Simulation summary

crystal	symmetry	system	lab value	theory	remark	result
BRe3	Cmcm	-2.25% (001) biaxial strain, out-of-plane dimension fixed	-	LDA	-	density of states within about 0.2 eV of the Fermi energy 0.536 states/eV per atom; energy relative to the unstrained structure 38.55 meV/atom; average in-plane stress (σxx + σyy)/2 (tensile > 0) -23.78 GPa
Co3Mn3Sn2	P-4m2	-2.4% (001) biaxial strain, out-of-plane dimension fixed	-	rSCAN	-	density of states within about 0.2 eV of the Fermi energy 0.596 states/eV per atom; spin polarization P close to the Fermi level -17.56 %; maximum spin magnetic moment on a single atom 3.325 μB
face-centered cubic Y	-	-	Y (P63/mmc): shear modulus 25.6 GPa (CRC handbook value); Y (hcp, P63/mmc): Young's modulus 63.6 GPa	PBE	-	density of states within about 0.2 eV of the Fermi energy 1.615 states/eV per atom; avg. Fermi velocity vF 3.366 10⁵ m/s; modulus of rigidity (Hill average) 22.56 GPa; E_VRH 56.79 GPa; elastic stiffness coefficient c11 57.66 GPa; elastic stiffness coefficient c12 29.98 GPa
HfSe8Sn2Zr	-	freestanding sheet, strained +1.5% along both in-plane axes	-	revPBE	doubtful	density of states within about 0.2 eV of the Fermi energy 0.184 states/eV per atom
PtS4Ta	P2/m	pressurized to 1 GPa	-	rSCAN	-	density of states within about 0.2 eV of the Fermi energy 0.556 states/eV per atom
VNiSi	F-43m	+4.5% biaxial strain in the (111) plane	-	LDA	-	density of states within about 0.2 eV of the Fermi energy 1.351 states/eV per atom; avg. Fermi velocity vF 1.244 10⁵ m/s; spin polarization P close to the Fermi level 85.57 %; maximum spin magnetic moment on a single atom 0.934 μB
Si4W3Zr	Pmm2	uniaxial [010] strain of -0.5%	-	PBE	-	density of states within about 0.2 eV of the Fermi energy 0.421 states/eV per atom
delta′-NNb	P6_3/mmc	-	-	RPBE	-	density of states within about 0.2 eV of the Fermi energy 0.211 states/eV per atom; avg. Fermi velocity vF 4.292 10⁵ m/s; total energy with respect to the WC structure type 30.00 meV/atom
WRuN	P4/nmm	-	-	r2SCAN	-	density of states within about 0.2 eV of the Fermi energy 0.676 states/eV per atom
AlCo	R-3m	+1% (0001) biaxial strain, out-of-plane dimension fixed	-	r²SCAN+rVV10	-	density of states within about 0.2 eV of the Fermi energy 0.623 states/eV per atom; avg. Fermi velocity vF 3.543 10⁵ m/s; spin polarization P close to the Fermi level -48.96 %; maximum spin magnetic moment on a single atom 1.802 μB
CuInO2	P3m1	using the CuGaO2 cell parameters	-	PBEsol	-	density of states within about 0.2 eV of the Fermi energy 0.430 states/eV per atom; avg. Fermi velocity vF 2.146 10⁵ m/s
MoNi	P4/mmm	-	-	r2SCAN	-	density of states within about 0.2 eV of the Fermi energy 1.005 states/eV per atom; avg. Fermi velocity vF 4.044 10⁵ m/s